Q: What does B3LYP give for tetragonal HfZrGeSiO₈ (I4̄)?
A: The calculated band gap Eg is 6.44 eV.

Q: What does GGA-PBE give for the (100) tetragonal Si₅C surface (I4̄m2) (7.1-Å-thick slab passivated with hydrogen) (remark: doubtful: it includes the strain energy of another functional's geometry)?
A: The excess energy per unit surface area vs. the bulk and free H₂ molecules is -0.418 J m-2.

Q: What does PBE0@PBE give for brucite MgH2O2 (P-3m1)?
A: The calculated band gap Eg is 7.28 eV.

Q: What does PET-OMat-S (machine-learned potential) give for monoclinic Al₂GaTe₂S₂ (Pm)?
A: The shear modulus (VRH average) is 14.04 GPa, the Young's modulus (Voigt–Reuss–Hill average) is 35.31 GPa, the frequency of the highest optical mode at Γ in the computed cell is 468.7 cm^-1, the Poisson's ratio (Voigt–Reuss–Hill average) is 0.257, the vL (polycrystal) is 3.292 km s⁻¹ and the polycrystalline transverse sound velocity is 1.882 km s⁻¹.

Task: estimate the GGA-PBEsol result for Ag4IBr3 (Pm-3m).
Answer: frequency of the highest optical mode at Γ in the computed cell 131.4 cm^-1 and enthalpy of mixing ΔH_mix from the Fm3̄m end members AgBr and AgI 3.800 meV atom⁻¹

Task: estimate the GGA-PBEsol result for a neutral Nb-on-Ta antisite in TaNbC2 (P4/mmm) (32-atom cell).
Answer: density of electronic states g(E) within roughly 0.4 eV on either side of the Fermi level 0.339 states/eV per atom

Task: estimate the LDA result for a neutral vacancy on the Si sublattice (V_Si) (site 1 of 5) in monoclinic Ti₈Si₇Ge (P2/m) (32-atom cell, chemical potentials of the pure elements) (remark: doubtful: it includes the strain energy of another functional's geometry).
Answer: ΔEf 2.38 eV

Task: estimate the GGA-PBEsol result for the (100) tetragonal TiGeSb surface (P4/nmm) (5.5 Å thick layer).
Answer: work function Φ 4.33 eV

Q: What does r²SCAN give for Pd substituting for Ag in Ag (Fm-3m) (6.25% Pd)?
A: The unit-cell parameter a is 4.089 Å, the average distance from the dopant site to its 12 nearest neighbors is 2.876 Å and the change in cell volume per atom is -1.034 %.

Task: estimate the PBE+D3(BJ) result for a neutral vacancy on the Se sublattice (V_Se) (site 1 of 2) in trigonal Hf₂SSe₂Te (P3m1) (supercell of 24 atoms).
Answer: mean outward NN displacement Δr around the defect 0.036 Å and maximum atomic displacement in the host lattice 0.037 Å

Q: What does GGA-PBE give for monoclinic Ti₂Si₂N₄SO (Cm) (remark: doubtful)?
A: The electron effective mass is 2.59 m_0.

Q: What does LDA give for orthorhombic In₂GaTe₃ (Immm)?
A: The Debye temperature ΘD from the average sound velocity is 195.1 K.

Task: estimate the PET-MAD-S 1.6 (machine-learned potential) result for monoclinic Cs₄RbF₅ (C2/m).
Answer: shear modulus (VRH average) 11.58 GPa, Young's modulus (Voigt–Reuss–Hill average) 30.01 GPa, Poisson's ratio (Voigt–Reuss–Hill average) 0.295, vL (polycrystal) 2.972 km s⁻¹, polycrystalline transverse sound velocity 1.602 km s⁻¹ and Debye temperature ΘD from the average sound velocity 179.3 K

Task: estimate the r²SCAN+rVV10 result for a sheet of rhombohedral CrSiTe₃ (R3̄) (1 ML).
Answer: ionization energy 5.22 eV

Task: estimate the r²SCAN result for the (112̄0) trigonal Zn₂SeS surface (P3m1) (3.9 Å thick layer).
Answer: electron affinity χ 2.96 eV

Q: What does GGA-PBE give for rhombohedral K₄BePAs (R3m)?
A: The C33 is 43.95 GPa, the C44 is 4.16 GPa, the Poisson's ratio (Voigt–Reuss–Hill average) is 0.299, the vL (polycrystal) is 3.809 km s⁻¹, the polycrystalline transverse sound velocity is 2.038 km s⁻¹ and the Debye temperature ΘD from the average sound velocity is 209.8 K.

Task: estimate the LDA result for neutral As on the In site (As_In) in trigonal InGaPAs (P3m1) (supercell of 36 atoms) (remark: doubtful).
Answer: total magnetization of the cell 0.242 μB and maximum site-projected spin moment 0.075 μB

Q: What does GLLB-SC give for monoclinic Mo₄S₃Te₄Se (Pm)?
A: The electron effective mass is 0.61 m_0.

Task: estimate the AM05 result for spinel LiTi₂O₄.
Answer: ΔEf -3.02 eV per atom

Task: estimate the TPSS result for a neutral Sc vacancy in ScLiSn (F-43m) (24-atom cell).
Answer: density of electronic states g(E) within roughly 0.4 eV on either side of the Fermi level 0.388 states/eV per atom

Q: What does LDA give for the (112̄0) rhombohedral BeZnSTe surface (R3m) (7.8 Å thick layer)?
A: The electron affinity χ is 3.69 eV.

Q: What does GGA-PBEsol give for the (001) monoclinic Sn₃Ge surface (C2/c) (6.0 Å thick layer)?
A: The γ_surf is 0.44 J m-2.

Q: What does PBE+D3(BJ) give for a sheet of monoclinic SnPtS₂Se₂ (C2/m) (1 ML)?
A: The calculated band gap Eg is 0.72 eV.

Task: estimate the AM05 result for Se substituting for N (site 3 of 4) in α-Si3N4 (P31c) (1 in 16).
Answer: total magnetization of the cell 1 μB and maximum site-projected spin moment 0.081 μB

Task: estimate the r²SCAN+D3(BJ) result for a sheet of 2H-SnS2 (P-3m1) (4 layers).
Answer: electron affinity χ 5.18 eV
In experiments on SnS2 (P-3m1), the electron affinity is 4.16 eV (single crystal, 300 K, slight surface contamination, possible band bending, XPS and IPES).

Q: What does LDA give for the (112̄0) rhombohedral SnGe₃ surface (R3m) (4.2-Å-thick slab passivated with hydrogen)?
A: The electron affinity χ is 2.81 eV.

Q: What does optB88-vdW give for a neutral N interstitial in ThCr2Si2-type BaRh2As2 (I4/mmm) (25-atom cell)?
A: The density of electronic states g(E) within roughly 0.4 eV on either side of the Fermi level is 0.505 states/eV per atom.

Q: What does EAM (force field) give for α-Ti (P63/mmc)?
A: The mean atomic volume is 17.9 Å^3/atom.
Experiment gives Ti (P63/mmc) a volume of 17.66 Å³/atom (diffraction).

Task: estimate the PBE+D3(BJ) result for the (101̄0) wurtzite AlN surface (P6₃mc) (8.1 Å thick layer) (remark: doubtful: it includes the strain energy of another functional's geometry).
Answer: γ_surf 2.58 J m-2

Task: estimate the GGA-PBEsol result for the (010) monoclinic SnSi₂Ge₃ surface (Cm) (8.1-Å-thick slab passivated with hydrogen).
Answer: distance between the slab's top and bottom atomic planes, not counting H 6.258 Å and shortest distance between non-H atoms 2.341 Å

Task: estimate the r²SCAN result for tetragonal Bi₂O₂S (I4/mmm).
Answer: calculated band gap Eg 1.17 eV

Q: What does optB88-vdW give for monoclinic W₃S₅Se (Cm)?
A: The calculated largest energy gap near the Fermi level is 1.045 eV and the calculated electronic gap between occupied and empty levels is 1.045 eV.